r2SCAN+D3(BJ)-ATM gives trigonal Ga8Se5S3 (#156) ((0001) in-plane biaxial strain of -4.5%, no out-of-plane cell relaxation) a calculated smallest valence-to-conduction band gap at the same k-point of 2.362 eV. PBE0@PBE gives aluminium nitride ((0001) in-plane biaxial strain of +3%, no out-of-plane cell relaxation) a calculated smallest valence-to-conduction band gap at the same k-point of 5.530 eV. In experiments on unstrained AlN (P63mc), the band gap is 6.1 eV. SCAN gives monoclinic InAlO3 (#8) (with the lattice vectors of GaAlO3) a calculated smallest valence-to-conduction band gap at the same k-point of 2.606 eV. PBE predicts that a two-dimensional (2D) nanosheet of ScBiSe2Te has a calculated smallest valence-to-conduction band gap at the same k-point of 0.790 eV. HSE06@PBE predicts that 2H-SiC (P63mc) (-2.25% uniaxial strain along [11-20]) has a calculated smallest valence-to-conduction band gap at the same k-point of 5.138 eV. In the lab, unstrained SiC (cubic, F-43m) shows a smallest direct gap of 6.0 eV (300 K). GW (G0W0 from PBE) gives Al4PBi2Sb (Pmm2) a calculated smallest valence-to-conduction band gap at the same k-point of 0.755 eV. PBE+D3(BJ) predicts that 3R-moly disulfide (#160) (under an applied pressure of 1 GPa) has a calculated smallest valence-to-conduction band gap at the same k-point of 1.796 eV. HSE06@PBE predicts that Sb2AsPO10 (C2) (-2.25% uniaxial strain along [001], other dimensions held) has a calculated smallest valence-to-conduction band gap at the same k-point of 4.053 eV. PBE gives Ba2ZrSnO6 (P4/mmm) (on the lattice of Ba2TiSnO6) a calculated smallest valence-to-conduction band gap at the same k-point of 4.011 eV. When unstrained BaZr0.5Sn0.5O3 (alloy, Pm-3m) is measured, the band gap is 4.2 eV (UV-vis diffuse reflectance at room temperature). HSE06@PBE predicts that hexagonal yttrium monoaluminate (#194) has a calculated smallest valence-to-conduction band gap at the same k-point of 5.764 eV. r2SCAN gives rhombohedral HgSnS3 (#148) a calculated smallest valence-to-conduction band gap at the same k-point of 1.013 eV. r2SCANh gives rutile-type cobaltous fluoride a calculated smallest valence-to-conduction band gap at the same k-point of 3.729 eV and a largest on-site spin moment of 2.774 μ_B. Experimentally, it has an ordered moment of 2.57 μB (for Co, at a low temperature). HSE06@PBE predicts that orthorhombic hafnium zirconate (#59) (under biaxial strain of -1.6% in the (001) plane) has a calculated smallest valence-to-conduction band gap at the same k-point of 6.366 eV. HSE06@PBE gives hexagonal WO3 (P6/mmm) (+1% uniaxial strain along [11-20], other dimensions held) a calculated smallest valence-to-conduction band gap at the same k-point of 2.859 eV. Measurements on unstrained WO3 (P21/c) find a smallest direct gap of 3.5 eV (direct optical gap, photoelectrochemical). SCAN predicts that alpha-calcium difluoride has a calculated smallest valence-to-conduction band gap at the same k-point of 8.176 eV. Experimentally, CaF2 (Fm-3m) has a smallest direct gap of 11.7 eV (fluorite, single crystal, Γ15-Γ1 interband transition, above exciton peak, reflection spectra). HSE06 gives monoclinic In2Al2P3As (#6) a calculated smallest valence-to-conduction band gap at the same k-point of 1.796 eV. PW91 gives SnSi7 (Cm) a calculated smallest valence-to-conduction band gap at the same k-point of 0.380 eV. PBEsol gives orthorhombic germanium(II) sulfide (#62) ((100) in-plane biaxial strain of +3%, no out-of-plane cell relaxation) a calculated smallest valence-to-conduction band gap at the same k-point of 1.411 eV. When unstrained GeS (Pnma) is measured, the smallest direct gap is 1.6 eV (single crystal, room-temperature absorption). PBE predicts that orthorhombic KLiGe2 (#44) has a calculated smallest valence-to-conduction band gap at the same k-point of 0.902 eV. r2SCAN+D3(BJ) gives monoclinic Mo4S7Se (#8) (ε = +1.5% along [010], all other strain components zero) a calculated smallest valence-to-conduction band gap at the same k-point of 1.453 eV. PBE+D3(BJ) predicts that HfPtS2Se2 (P3m1) (+2% uniaxial strain along [1-100], other dimensions held) has a calculated smallest valence-to-conduction band gap at the same k-point of 1.129 eV. HSE06@PBE predicts that trigonal Ga5AlP6 (#156) has a calculated smallest valence-to-conduction band gap at the same k-point of 2.143 eV. LDA predicts that orthorhombic lead zirconate titanate 50/50 (#38) (+2% [010] uniaxial strain) has a calculated smallest valence-to-conduction band gap at the same k-point of 2.123 eV. PBE0@PBE gives Sb2Se3 (Pnma) (+1% biaxial strain in the (100) plane) a calculated smallest valence-to-conduction band gap at the same k-point of 1.901 eV. In experiments on unstrained Sb2Se3 (orthorhombic, Pnma), the smallest direct gap is 1.17 eV (298 K). HSE06+SOC gives InAlPAs (Pmm2) (on the lattice of InGaPAs) a calculated smallest valence-to-conduction band gap at the same k-point of 1.872 eV. HSE06 predicts that tetragonal KH2N (#82) has a calculated smallest valence-to-conduction band gap at the same k-point of 3.059 eV. HSE06@PBE gives xenotime YPO4 (I41/amd) (+2.25% shear strain between [100] and [001]) a calculated smallest valence-to-conduction band gap at the same k-point of 8.074 eV. When unstrained YPO4 (I41/amd) is measured, the optical gap is 8.55 eV (powder, 7 K, exciton peak in VUV luminescence excitation spectrum). HSE06@PBE gives a two-dimensional (2D) nanosheet of W2SSe3 a calculated smallest valence-to-conduction band gap at the same k-point of 2.091 eV. HSE06 gives tetragonal barium metatitanate (#99) (ε = +2% along [100], all other strain components zero) a calculated smallest valence-to-conduction band gap at the same k-point of 3.712 eV. Experimentally, unstrained BaTiO3 (P4mm) has a smallest direct gap of 3.05 eV (298 K, optical absorption). r2SCAN0 gives trigonal HgZnSe2 (#156) a calculated smallest valence-to-conduction band gap at the same k-point of 1.584 eV. HSE06@PBE predicts that monoclinic MgCdSn2O4 (#6) (under an applied pressure of 12 GPa) has a calculated smallest valence-to-conduction band gap at the same k-point of 1.625 eV. PW91 gives MoSeTe (R3m) (+1.5% shear strain between [1-100] and [0001]) a calculated smallest valence-to-conduction band gap at the same k-point of 1.319 eV.